crystal & space group & case & theory & result & experiment \\
\hline
orthorhombic MoAgNaO$_4$ & Imma, orthorhombic & - & DFT-r2SCAN & energy of formation -1.8 eV per atom & - \\
beta-Mo$_2$NdRbO$_8$ & - & - & DFT-r2SCAN & volume 17 Å³ per atom & volume = 16.66 Å³/atom (diffraction) \\
monoclinic magnesium metaniobate & C2, monoclinic & - & DFT-PBEsol & shear modulus 36 GPa; Young's modulus 96 GPa & - \\
PtCuBe2 & Fm-3m & - & DFT-r2SCAN & density 10.87 g/cm³; energy above competing phases 9 meV/atom; cohesive energy 4.77 eV/atom; states at Fermi level 0.29 per eV per atom & - \\
cubic Pd$_3$CaO$_4$ & Pm-3n, cubic & elements: metals & DFT-r2SCAN & energy of the cheapest swap of two unlike atoms 4.00 eV & - \\
cubic diamond (carbon) & - & - & r²SCAN+rVV10 & energy of formation 0.1 eV per atom & formation enthalpy = 1.8 kJ/mol (diamond, 298.15 K) \\
cubic cadmium thioindate & - & - & r²SCAN+rVV10 & density 4.86 g/cm³; energy above competing phases -43 meV/atom; cohesive energy 3.52 eV/atom & density = 4.934 g/cm³ (spinel, calculated from X-ray cell) \\
hexagonal Mo$_3$TaN$_6$ & P6$_3$/mcm, hexagonal & - & DFT-r2SCAN & volume 11 Å³ per atom & - \\
tetragonal InTe$_3$(001) surface & P4/nmm, tetragonal & - & r²SCAN+rVV10 & surface energy 0.2 J/m² & - \\
monoclinic OsSn$_7$Si$_{16}$O$_{48}$ & P2, monoclinic & - & DFT-r2SCAN & density 4.28 g/cm³; energy above competing phases 65 meV/atom; cohesive energy 5.87 eV/atom & - \\
hexagonal Zr$_2$NaN$_3$ & P6$_3$/mmc, hexagonal & helium interstitial defect & DFT-r2SCAN & binding energy of one added He atom -0.82 eV; volume that one added He atom takes up 3.3 Å³; change of the cell's net moment with one He atom added 0.00 μB & - \\
monoclinic CoCuO$_2$ & C2/m, monoclinic & - & DFT-r2SCAN & density 6.56 g/cm³; energy above competing phases 202 meV/atom; cohesive energy 4.48 eV/atom & - \\
Ni2B & Fm-3m & - & DFT-r2SCAN & density 7.62 g/cm³; energy above competing phases 38 meV/atom; cohesive energy 5.42 eV/atom; states at Fermi level 0.40 per eV per atom & Ni2B (I4/mcm): density = 8.03 g/cm³ (X-ray) \\
hexagonal thallium indium selenide & P6$_3$/mmc, hexagonal & - & r²SCAN+rVV10 & energy of formation -0.6 eV per atom & - \\
hexagonal MoW$_3$C$_4$ & P-6m2, hexagonal & - & DFT-r2SCAN & density 13.88 g/cm³; energy above competing phases 1 meV/atom; cohesive energy 7.67 eV/atom; states at Fermi level 0.16 per eV per atom & - \\
SiNF & R3m & - & DFT-HSE06 & theoretical least direct gap 6.60 eV & - \\
orthorhombic HfSr$_2$O$_4$ & Pbca, orthorhombic & nickel interstitial defect & r²SCAN, against HSE06's band edges & defect's donor level, below the conduction-band bottom 2.29 eV; defect's deepest level, from the nearer band edge 2.37 eV & - \\
orthorhombic GaIrRuZr & Pmmm, orthorhombic & - & HSEsol & density 12.55 g/cm³; energy above competing phases 81 meV/atom & - \\
rhombohedral Sc$_2$Ge$_3$O$_9$ & R-3c, rhombohedral & - & DFT-HSE06 & volume 12 Å³ per atom & - \\
triclinic MoSnO$_4$F$_2$ & P-1, triclinic & - & r²SCAN+rVV10 & energy of formation -2.2 eV per atom & - \\
cubic Pd$_2$ScSb & Fm-3m, cubic & - & DFT-r2SCAN & density 8.90 g/cm³; cohesive energy 4.54 eV/atom; states at Fermi level 0.324 per eV per atom & - \\
orthorhombic Sn$_3$PdPb$_2$O$_{12}$ & Cmmm, orthorhombic & - & r²SCAN+rVV10 & net moment 0.0 μB per atom & - \\
orthorhombic Co$_4$Fe$_5$Ge & Cmmm, orthorhombic & pair: Co Fe & PET-OMATPES scaled to r²SCAN, in a cluster expansion on structures that the potential relaxed and DFT didn't & disordering temperature by a learned potential's cluster expansion, scaled to DFT 1370 K; share of antisites at 1000 K by a learned potential's cluster expansion, scaled to DFT 11.4 %; ordering energy by a learned potential's cluster expansion, scaled to DFT 81 meV per atom & - \\
NaScTe2 & R-3m & - & DFT-r2SCAN & theoretical band gap 1.0 eV & band gap = 1.2 eV (powder, optical absorption) \\